At the GGA-PBEsol level, In2AlNP2 (space group P3m1) shows a Hill-averaged shear modulus GH of 36.75 GPa, an aggregate Young's modulus Y (VRH) of 96.54 GPa, a stiffness matrix element C11 of 139.7 GPa, a stiffness matrix element C12 of 59.49 GPa, a stiffness matrix element C13 of 53.18 GPa and a stiffness matrix element C33 of 166.5 GPa.

At the PET-MAD-S 1.6 (machine-learned potential) level, C1 N3 Ti4 (space group Pmmm) shows a ΔEf of -1.79 eV per atom.

At the DFT-LDA level, Ba4 Cl1 I7 (space group Pm) shows an average distance d_avg from Cl to the 12 nearest atoms of 3.685 angstrom and an average distance d_avg from I to the 12 nearest atoms of 3.837 angstrom.

According to GGA-PBE, the (10-11) surface of CaMg2Sb2 (space group P-3m1) (10.6 Å film) has an IP of 4.96 eV.

According to r²SCAN+D4, zinc-blende copper monobromide has a computed band gap of 0.93 eV. Experimentally, it has a band gap of 2.94 eV (298 K).

According to GGA-PBEsol, Ge1 Hg1 Se2 (100) (space group Pmn21) (3.9 Å film) has an IP of 5.53 eV.

According to GGA-PBE, Ge substituting for Al in Heusler VMn2Al (space group Fm-3m) (1 in 8) (remark: doubtful) has an average DOS within approximately ±0.4 eV of the Fermi level of 0.685 states/eV per atom, a spin polarization near the Fermi level of -81.46 %, a net spin magnetisation per cell of 14.95 Bohr magnetons and a max. atomic spin moment ms of 1.357 Bohr magnetons.

At the TPSS level, Ga substituting for Ge (Ga_{Ge}) (site 2 of 2) in Ge3 N8 Zr3 (space group C2) (1 in 6) (remark: doubtful: it includes the strain energy of another functional's geometry) shows a ΔE_sub of 0.54 eV.

According to PET-MAD-S 1.6 (machine-learned potential), As substituting for Sb (As_{Sb}) (next to 4 Ga) in Al3 Ga3 P4 Sb2 (space group Pmm2) (1 in 4) has a ΔE_sub of -0.57 eV.

At the r²SCAN level, Mo3 W1 (0001) (space group R-3m) (3.7 Å film) shows an average DOS within approximately ±0.2 eV of the Fermi level of 1.356 states/eV per atom.

According to PET-OMat-S (machine-learned potential), C3 Hf1 Ta2 (space group P-3m1) has a Hill-averaged shear modulus GH of 188.6 GPa, an aggregate Young's modulus Y (VRH) of 462.9 GPa, a stiffness matrix element C11 of 522.3 GPa, a stiffness matrix element C12 of 148.9 GPa, a stiffness matrix element C13 of 178.1 GPa and a stiffness matrix element C33 of 494.0 GPa.

At the GGA-PBE level, beta-tritin tetranitride (space group P63/m) shows a wavenumber of the lowest-lying optical phonon at the Brillouin zone centre (negative if imaginary) of 54.90 1/cm.

At the DFT-LDA level, a slab model of the (010) surface of In2 Mg1 (about 9 Å thick ({001} on the underlying tetragonal axes), with Cd for the outermost In) shows a work function of 3.88 eV.

At the GGA-PBEsol level, rhombohedral lithium metaniobate (space group R3c) shows a computed band gap of 3.47 eV. In experiments on it, the optical gap is 3.79 eV.

According to AM05, Al2 Cu1 Pt1 (001) (space group P21) (14.5 Å film) has a work function of 4.37 eV.

At the GGA-PBE level, Al1 Si2 Y2 (100) (space group Immm) (6.1 Å film) (remark: doubtful) shows an average DOS within approximately ±0.2 eV of the Fermi level of 0.702 states/eV per atom.

At the r²SCAN level, L10 PdAu (remark: doubtful) shows an average DOS within approximately ±0.4 eV of the Fermi level of 0.623 states/eV per atom.

According to PBE+D3(BJ), a neutral Lu vacancy (V_{Lu}) in Cs1 Lu1 S2 (space group P63/mmc) (32-atom cell) has a computed HOMO-LUMO energy gap ΔEHL of 0.000 eV.

According to LAK, vanadium substituting for Cr in A15 trichromium silicide (1 in 24) has an average DOS within approximately ±0.4 eV of the Fermi level of 0.622 states/eV per atom.

At the GGA-PBE level, scandium orthoaluminate (space group R3c) shows a volume of 10.0 Å³/atom. Experiment gives ScAlO3 (Pnma) a volume of 9.30 Å³/atom (283 K, diffraction).

At the GGA-PBE level, Ga2 In1 N8 Sc4 Y1 (space group C222) shows a CBM effective mass of 0.25 m_e.

At the PBE+D3(BJ) level, Se1 Te1 Zr1 (space group P3m1) shows an average DOS within approximately ±0.2 eV of the Fermi level of 0.256 states/eV per atom and an average band velocity magnitude at EF of 4.225 10⁵ m/s.

According to GGA-PBE, Sc1 Zn2 (001) (space group I41/amd) (11.8 Å film) has a computed band gap of 0.00 eV.

At the revPBE level, a two-dimensional crystal of S4 Ta1 W1 shows a work function of 5.73 eV.